Computed values

chalcopyrite zinc tin arsenide | PBE+D3 | elastic stiffness coefficient c33 88.4 GPa | elastic stiffness coefficient c44 42.2 GPa | elastic stiffness coefficient c66 42.4 GPa
corundum-type V2O3 in R-3c | PBE+D3 | elastic stiffness coefficient c33 358 GPa | elastic stiffness coefficient c44 138 GPa | elastic stiffness coefficient c66 85.4 GPa [measured: C33 336 GPa (high-temperature metallic phase, 273 K), C44 80 GPa (high-temperature metallic phase, 273 K)]
B1 lithium chloride | B3LYP | elastic stiffness coefficient c33 46.7 GPa | elastic stiffness coefficient c44 26.1 GPa | elastic stiffness coefficient c66 26.1 GPa [measured: C44 24.9 GPa (300 K)]
γ'-molybdenum monocarbide in P6_3/mmc | vdW-DF2 | elastic stiffness coefficient c33 394 GPa | elastic stiffness coefficient c44 95.6 GPa | elastic stiffness coefficient c66 149 GPa
skutterudite CeOs4P12 | HSE06+D3 | elastic stiffness coefficient c33 405 GPa | elastic stiffness coefficient c44 136 GPa | elastic stiffness coefficient c66 136 GPa
rock salt sodium chloride | optB86b-vdW | elastic stiffness coefficient c33 59.1 GPa | elastic stiffness coefficient c44 12.7 GPa | elastic stiffness coefficient c66 12.7 GPa [measured: C44 13 GPa (single crystal), C66 12.8 GPa (single crystal)]
zinc-blende GaAs in F-43m | rVV10 | elastic stiffness coefficient c33 93.3 GPa | elastic stiffness coefficient c44 48.3 GPa | elastic stiffness coefficient c66 48.3 GPa [measured: C44 59.44 GPa (β-ZnS type, single crystal, 298 K)]
cubic Ti4Ni2O in Fd-3m | vdW-DF-cx | elastic stiffness coefficient c33 276 GPa | elastic stiffness coefficient c44 70.5 GPa | elastic stiffness coefficient c66 70.5 GPa
B1 magnesium oxide | vdW-DF2 | elastic stiffness coefficient c33 255 GPa | elastic stiffness coefficient c44 146 GPa | elastic stiffness coefficient c66 146 GPa [measured: C44 155 GPa (periclase, single crystal, 298 K, adiabatic)]
tetragonal terbium vanadate in I4_1/amd | RPBE | elastic stiffness coefficient c33 276 GPa | elastic stiffness coefficient c44 42.4 GPa | elastic stiffness coefficient c66 18.1 GPa [measured: C66 13.1 GPa]
CaB6 in Pm-3m | optB86b-vdW | elastic stiffness coefficient c33 438 GPa | elastic stiffness coefficient c44 39.3 GPa | elastic stiffness coefficient c66 39.3 GPa
hcp zinc in P6_3/mmc | PBE+D3 | elastic stiffness coefficient c33 80.4 GPa | elastic stiffness coefficient c44 44.2 GPa | elastic stiffness coefficient c66 68.6 GPa [measured: C33 63.5 GPa (hcp, 295 K), C44 39.6 GPa (hexagonal, single crystal, 298 K), C66 67 GPa (hcp, single crystal)]
zirconium tin carbide MAX phase | PBE+D3 | elastic stiffness coefficient c33 246 GPa | elastic stiffness coefficient c44 100 GPa | elastic stiffness coefficient c66 88.1 GPa
antifluorite sodium sulfide | HSEsol | elastic stiffness coefficient c33 58.4 GPa | elastic stiffness coefficient c44 19.0 GPa | elastic stiffness coefficient c66 19.0 GPa [measured: C44 21.3 GPa (antifluorite)]
zircon-type holmium orthovanadate | vdW-DF2 | elastic stiffness coefficient c33 281 GPa | elastic stiffness coefficient c44 45.4 GPa | elastic stiffness coefficient c66 19.5 GPa [measured: C33 310.5 GPa, C44 48.5 GPa, C66 16.07 GPa]
baddeleyite (zirconia) | r2SCAN+rVV10 | elastic stiffness coefficient c33 220 GPa | elastic stiffness coefficient c44 92.2 GPa | elastic stiffness coefficient c66 135 GPa
cubic zirconium dodecaboride in Fm-3m | BEEF-vdW | elastic stiffness coefficient c33 436 GPa | elastic stiffness coefficient c44 255 GPa | elastic stiffness coefficient c66 255 GPa [measured: C44 265 GPa (low-temperature measurement)]
rock salt barium sulfide | LAK | elastic stiffness coefficient c33 99.4 GPa | elastic stiffness coefficient c44 20.1 GPa | elastic stiffness coefficient c66 20.1 GPa
hexagonal V2GeC in P6_3/mmc | MS2 | elastic stiffness coefficient c33 306 GPa | elastic stiffness coefficient c44 174 GPa | elastic stiffness coefficient c66 89.7 GPa
cubic scandium fluoride in Pm-3m | r2SCAN+D4 | elastic stiffness coefficient c33 262 GPa | elastic stiffness coefficient c44 18.7 GPa | elastic stiffness coefficient c66 18.7 GPa
rock salt ytterbium monoselenide | vdW-DF2 | elastic stiffness coefficient c33 109 GPa | elastic stiffness coefficient c44 26.5 GPa | elastic stiffness coefficient c66 26.5 GPa
ErPdBi in F-43m | vdW-DF2 | elastic stiffness coefficient c33 96.8 GPa | elastic stiffness coefficient c44 29.2 GPa | elastic stiffness coefficient c66 29.2 GPa
AlB2-type zirconium diboride | r2SCAN+D3 | elastic stiffness coefficient c33 452 GPa | elastic stiffness coefficient c44 265 GPa | elastic stiffness coefficient c66 269 GPa [measured: C33 436.1 GPa (single crystal, 300 K), C44 248 GPa (hexagonal), C66 255.4 GPa (single crystal, 300 K, rectangular parallelepiped resonance)]
MnV2O4 in Fd-3m | AM05 | elastic stiffness coefficient c33 214 GPa | elastic stiffness coefficient c44 50.9 GPa | elastic stiffness coefficient c66 50.9 GPa